DFT results

Compound & Space group & System & Theory & Remark & Result & observed \\
\hline
RuTa & Cmmm & (110) surface, 9.0 Å film & hybrid DFT (HSE06) & doubtful: it includes the strain energy of another functional's geometry & surface energy 2.2 J/m² & - \\
Cu3Au-type Pt3Sn & - & (311) surface, 4.8 Å film & DFT (r2SCAN) & - & D(E) averaged from about 0.2 eV below to about 0.2 eV above EF 0.633 states/eV per atom & - \\
HfMoPt4Si6 & Pm & substitutional Al on the Si site (next to 2 Hf, 2 Mo and 2 Pt), 1 in 12 & DFT (r2SCAN) & - & substitutional energy 0.5 eV & - \\
GeNaP & P63mc & - & r2SCAN+rVV10 & - & calculated energy band gap 0.8 eV & - \\
Al2Ga3N8Sc3 & P-4 & neutral Ga-on-Sc antisite defect (site 2 of 2), 32-atom cell & TASK & - & calculated max. energy gap near EF 4.015 eV; calculated gap between the highest occupied and lowest unoccupied levels 4.015 eV & - \\
alpha-cristobalite germania & P41212 & - & evGW0@r2SCAN & - & calculated max. energy gap near EF 6.965 eV; calculated gap between the highest occupied and lowest unoccupied levels 6.965 eV & GeO2 (rutile, P42/mnm): optical gap = 5.35 eV (direct-allowed transition) \\
Pt8Ru & I4/mmm & (110) surface, 5.9 Å film & r2SCAN+SOC & - & D(E) averaged from about 0.2 eV below to about 0.2 eV above EF 1.452 states/eV per atom & - \\
Ac2PH2Br & P-3m1 & Te substituting for Br, 1 in 4 & r2SCAN+D3(BJ)-ATM+SOC & - & substitutional energy 2.1 eV & - \\
InN4ScY2 & C2/m & neutral missing Sc atom (site 1 of 2), 32-atom cell & hybrid DFT (HSE06) & - & calculated max. energy gap near EF 0.567 eV; calculated gap between the highest occupied and lowest unoccupied levels 0.000 eV; total magnetic moment per cell 3 μ_B; largest local spin magnetic moment μ_spin 0.474 μ_B & - \\
NiBr2 & P21/c & - & r2SCAN+rVV10 & - & V/N 24 Å³ per atom & NiBr2 (R-3m): volume = 24.21 Å³/atom (diffraction) \\
AgS2Sc5Se6 & R3m & - & SCAN0 & doubtful: it includes the strain energy of another functional's geometry & mixing energy relative to Sc5AgS8 and Sc5AgSe8 in the F-43m structure 3.689 meV/atom & - \\
IrNi5Zn6 & Cmmm & (010) surface, 6.1 Å film & DFT (r2SCAN) & - & mean nearest-neighbour (NN) spacing 2.443 Å; film thickness measured between the outermost atomic centers 4.268 Å; shortest nearest-neighbor distance 2.386 Å & - \\
HfNbO8Ti2 & Pmm2 & - & DFT (LDA) & - & D(E) averaged from about 0.4 eV below to about 0.4 eV above EF 0.436 states/eV per atom & - \\
S3SnSr2 & C2/c & (001) surface, 4.0 Å film & DFT (PBEsol) & - & surface energy 0.6 J/m² & - \\
NiRh5Ta2 & Pbam & substitutional Pt on the Ni site, 1 in 4 & DFT (r2SCAN) & - & lattice parameter a 5.424 Å; cell parameter along the b axis 10.84 Å; unit-cell edge length c 3.865 Å; ⟨d⟩ from the doped site to its 12 NNs 2.740 Å; relative change in volume per atom 0.968 % & - \\
Ga2S2Se & I41md & - & HISS & - & calculated max. energy gap near EF 3.936 eV; calculated gap between the highest occupied and lowest unoccupied levels 3.936 eV & - \\
Al6AsGaP6 & R3m & neutral missing P atom (site 2 of 6), 42-atom cell & HISS & doubtful & calculated max. energy gap near EF 0.904 eV; total magnetic moment per cell 0.500 μ_B; largest local spin magnetic moment μ_spin 0.055 μ_B & - \\
AlGa2Mg3 & Ibam & (010) surface, 14.2 Å film & hybrid DFT (HSE06) & doubtful: it includes the strain energy of another functional's geometry & surface energy 0.7 J/m² & - \\
AgAl2Ni & P4/mmm & (110) surface, 10.2 Å film & hybrid DFT (HSE06) & doubtful: it includes the strain energy of another functional's geometry & surface energy 1.3 J/m² & - \\
delafossite CuLaO2 & - & - & DFT (PBEsol) & - & lattice parameter a 3.819 Å; unit-cell edge length c 16.81 Å; ρ 5.502 g/cm^3; mean nearest-neighbour (NN) spacing 1.952 Å; average distance from O to the nearest atom 1.795 Å & a = 3.833, c = 17.092 Å (delafossite) \\
Fe6N2NiPt & Fm-3m & - & TM & - & calculated energy band gap 0.0 eV & - \\
Au4CuPd3 & C2/m & neutral missing Cu atom, 32-atom cell & vdW-DF-cx & doubtful: the average over energy may be far from the value at the Fermi level itself, and can even change the other way & D(E) averaged from about 0.4 eV below to about 0.4 eV above EF 0.607 states/eV per atom & - \\
Fr2Ni3S4 & Fmmm & (110) surface, 5.1 Å film & DFT (PBEsol) & doubtful: the gap is so narrow that the bands may be crossed or inverted & calculated energy band gap 0.1 eV & - \\
AtPoRh & C2/m & two-dimensional crystal, 2 layers & TASK & - & electron affinity χ 3.6 eV & - \\
In3SbTe2 & P-3m1 & (10-10) surface, 14.9 Å film & PET-OMat-S (machine-learned potential) & - & surface energy 0.3 J/m² & - \\
C4HfW3 & C2/m & (010) surface, 7.8 Å film & DFT (r2SCAN) & - & surface energy 3.0 J/m² & - \\
Mn6N & C2/m & neutral missing N atom, 28-atom cell, Mn-rich & SevenNet-l3i5 (machine-learned potential) & - & formation enthalpy 0.3 eV & - \\
CaGaGeRh2 & I4mm & substitutional Zn on the Ga site, 1 in 5 & hybrid DFT (HSE06) & - & D(E) averaged from about 0.4 eV below to about 0.4 eV above EF 0.332 states/eV per atom & - \\
C7Hf6V & C2/m & neutral missing C atom (site 2 of 4), 42-atom cell, from the pure elements & DFT (r2SCAN) & - & formation enthalpy 1.4 eV & - \\
As3Nb8P5 & Cmm2 & neutral missing Nb atom (site 3 of 5), 32-atom cell, from the pure elements & PET-MAD-S 1.6 (machine-learned potential) & - & formation enthalpy 3.6 eV & - \\
Bi3P4S4Sb & P1 & - & N12-SX & doubtful: it includes the strain energy of another functional's geometry & mixing energy relative to SbPS and BiPS in the P1 structure -24.91 meV/atom & - \\
GdLiO2 & Pnma & (001) surface, 7.9 Å film & DFT (r2SCAN) & doubtful: it includes the strain energy of another functional's geometry & surface energy 1.9 J/m² & - \\